{"formula": "hexagonal Ge3Hf3N8", "sg": "P-6, No. 174", "xc": "PET-OMat-S (machine-learned potential)", "B_0 [GPa]": 141}
{"formula": "Li2SbNbO6", "sg": "R-3", "xc": "MACE-MPA-0+D3(BJ) (machine-learned potential)", "B_0 [GPa]": 142}
{"formula": "cubic BaTiO3", "sg": "Pm-3m", "xc": "DFT-PBE", "B_0 [GPa]": 164, "measured": "bulk modulus 200 GPa (cubic perovskite)"}
{"formula": "monoclinic IrPd2Au3", "sg": "C2/m, No. 12", "xc": "PET-OMAD-S (machine-learned potential)", "B_0 [GPa]": 198}
{"formula": "In2Al4NAs5", "sg": "P3m1", "xc": "PET-MAD-S 1.6 (machine-learned potential)", "B_0 [GPa]": 72}
{"formula": "rock-salt indium(III) nitride", "case": "at the lattice parameters of HfN", "xc": "optB88-vdW", "B_0 [GPa]": 295, "measured": "unstrained InN (Fm-3m): bulk modulus 170 GPa"}
{"formula": "Ba3SeTe2", "sg": "P-6m2", "case": "on the lattice of Pb3SeTe2", "xc": "DFT-PBEsol", "B_0 [GPa]": 79}
{"formula": "wurtzite SiGe", "xc": "MACE-MPA-0 (machine-learned potential)", "B_0 [GPa]": 77}
{"formula": "rhombohedral silver gallate", "sg": "R-3m, No. 166", "case": "at the lattice parameters of AgInO2", "xc": "optB88-vdW", "B_0 [GPa]": 46, "measured": "AgGaO2 (delafossite, R-3m): bulk modulus 172 GPa (powder, high-pressure X-ray diffraction)"}
{"formula": "orthorhombic Ga4PSb3", "sg": "Pmm2, No. 25", "case": "at the lattice parameters of In4PSb3", "xc": "PET-OMAD-S (machine-learned potential)", "B_0 [GPa]": 19}
{"formula": "tetragonal K2TaBiO6", "sg": "P4/mmm, No. 123", "xc": "MACE-MPA-0 (machine-learned potential)", "B_0 [GPa]": 111}
{"formula": "rhombohedral In2GaAlO6", "sg": "R3, No. 146", "xc": "MACE-MPA-0 (machine-learned potential)", "B_0 [GPa]": 168}
{"formula": "trigonal Ga2AlP3", "sg": "P3m1, No. 156", "xc": "GFN1-xTB (tight binding)", "B_0 [GPa]": 69}
{"formula": "HfWV2Si4", "sg": "Pm", "xc": "PET-OMat-S (machine-learned potential)", "B_0 [GPa]": 177}
{"formula": "tetragonal MgLa6Al", "sg": "P4/mmm, No. 123", "xc": "DFT-PBEsol", "B_0 [GPa]": 38}
{"formula": "orthorhombic VPt2Si3", "sg": "Pmc2_1, No. 26", "xc": "PET-OMAD-S (machine-learned potential)", "B_0 [GPa]": 185}